DFT results

We ran PET-OMat-S (machine-learned potential) on Al3AsP2 [P3m1] and found that its shear modulus (Hill average) is 44.13 GPa, its Young's modulus (Hill average) is 111.1 GPa, its elastic constant C11 is 143.6 GPa, its elastic constant C12 is 47.72 GPa, its elastic constant C13 is 38.39 GPa and its elastic constant C33 is 153.5 GPa.
When FeLiC₂O₆ [R32, No. 155] (uniaxial strain ∥ [0001]: -1.5%) is calculated with PBE+U, the net moment is 0.5 μB/atom.
We ran vdW-DF-cx on AlGa₃B₂P₆ [P6̄m2, No. 187] and found that its density of states within about 0.4 eV of the Fermi level is 0.328 states/eV per atom.
We ran LDA on ZnMgO₂ [R3̄m, No. 166] (+2% [0001] uniaxial strain, lateral dimensions fixed) and found that its computed smallest direct gap is 2.098 eV. As measured, ZnMgO2 (alloy, P63mc) has a band gap of 4.5 eV (film).
We ran MEAM (force field) on rock-salt titanium monocarbide [Fm3̄m, No. 225] ((001) biaxial strain, ε_∥ = +1.5%, ε_⊥ = 0) and found that its lowest optical phonon at the zone centre (negative if imaginary) is 684.7 cm⁻¹.
When GeSi₃O₈ [C2, No. 5] ((001) biaxial strain, ε_∥ = +2%, ε_⊥ = 0) is calculated with PBEsol, the mean electron mass is 0.60 m_e.
When YN [P63/mmc] (started as NiAs type) is calculated with B3LYP, the computed band gap is 1.8 eV. As measured, YN (Fm-3m) has a band gap of 1.5 eV.
When cubic perovskite cesium tin fluoride is calculated with LDA (VWN), the computed band gap is 1.4 eV.
When TiPtSi2 [P21/m] (+1.5% biaxial strain in the (001) plane) is calculated with r2SCAN, the density of states within about 0.2 eV of the Fermi level is 0.304 states/eV per atom.
When Co₄Tb₃Ge₄ [Fmm2, No. 42] is calculated with PBE, the volume is 17 Å³/atom.
We ran AM05 on TiSnPb₂O₆ [I4mm, No. 107] and found that its energy of formation is -1.9 eV/atom.
We ran PET-MAD-S 1.6 (machine-learned potential) on ScGaAl2N4 [P3m1] (-1.5% biaxial strain in the (0001) plane) and found that its energy relative to the unstrained cell is 6.317 meV/atom and its mean in-plane stress, positive in tension is -5.972 GPa.
We ran WC on SnHfZnMgO₆ [R3, No. 146] (uniaxial strain ∥ [0001]: +2.4%) and found that its computed band gap is 3.1 eV.
We ran PET-OMat-S+D3(BJ) (machine-learned potential) on tetragonal bismuth chloride oxide [P4/nmm, No. 129] (at 4 gigapascals) and found that its lowest optical phonon at the zone centre (negative if imaginary) is 79.16 cm⁻¹.
We ran PBEsol on CdMnTe₂ [R3m, No. 160] (remark: not the ground state) and found that its energy of formation is -0.1 eV/atom.
When InGaS3 [R-3] (+1.5% uniaxial strain along [0001], other dimensions held) is calculated with MACE-MPA-0 (machine-learned potential), the energy relative to the unstrained cell is 1.768 meV/atom and the uniaxial stress, positive in tension is 1.815 GPa.